{"compound": "CoSbS (cobalt antimony sulfide)", "space_group": "Pbca", "system": "(001) face, nonmagnetic calculation", "method": "r²SCAN", "surface energy σ [J/m^2]": 0.79}
{"compound": "TlBa2Nb3O10", "space_group": "Amm2", "method": "r²SCAN", "theoretical bandgap energy [eV]": 1.90}
{"compound": "AgHg2GaS4", "space_group": "P4_2/n", "method": "r²SCAN", "cell volume per atom [Å³/atom]": 29.0}
{"compound": "Ti7WN8", "space_group": "Fm-3m", "method": "r²SCAN", "shear elastic modulus [GPa]": 193, "Young's modulus (Y) [GPa]": 478}
{"compound": "Sr2Ta2O7 (strontium pyrotantalate)", "space_group": "Cmc2_1", "method": "r²SCAN", "theoretical bandgap energy [eV]": 3.50, "experiment": "Sr2Ta2O7 (Cmcm): band gap = 4.6 eV"}
{"compound": "Ba3PoS2", "space_group": "P63/mmc", "method": "HSE", "theoretical minimum direct band gap [eV]": 2.28, "theoretical E_gap with SO coupling [eV]": 1.15}
{"compound": "CuMg4O5", "space_group": "Pnnm", "method": "r²SCAN", "largest local moment [μB]": 0.59, "μ_0M_s [T]": 0.00, "magnetic energy difference ΔE = E_other − E_FM (lowest-energy other order) [meV per magnetic atom]": -70}
{"compound": "FeNiPt", "space_group": "Cmcm", "method": "r²SCAN", "shear elastic modulus [GPa]": 81, "Young's modulus (Y) [GPa]": 216}
{"compound": "CsGe2SiAsP2", "space_group": "C2/m", "method": "r2SCAN+rVV10", "bulk elastic modulus [GPa]": 27}
{"compound": "Hf4Ru5Si", "space_group": "R-3m", "method": "r²SCAN", "bulk elastic modulus [GPa]": 219}
{"compound": "Cu9O2", "space_group": "C2/m", "method": "SCAN", "total magnetic moment per atom [μ_B/atom]": 0.00}
{"compound": "CoBe2Al4", "space_group": "Cmcm", "method": "r²SCAN", "D_calc [g cm⁻³]": 3.45, "energy above the convex hull of competing phases [meV/atom]": 96, "atomisation energy per atom [eV/atom]": 3.97, "D(E_F) [per eV per atom]": 0.18}